Calculated properties

Formula & Symmetry & Case & Functional & V/N [Å³/atom] & lab value \\
\hline
orthorhombic CsPbBr3 & Pnma & -2.4% uniaxial strain along [100] & DFT-PBEsol & 36.4 & unstrained CsPbBr3 (Pnma): volume 39.66 Å³/atom (293 K, diffraction) \\
ordered In$_{0.25}$Ga$_{0.25}$Al$_{0.5}$P$_{0.5}$Sb$_{0.5}$ & Pm & - & DFT (LDA) & 25.0 & - \\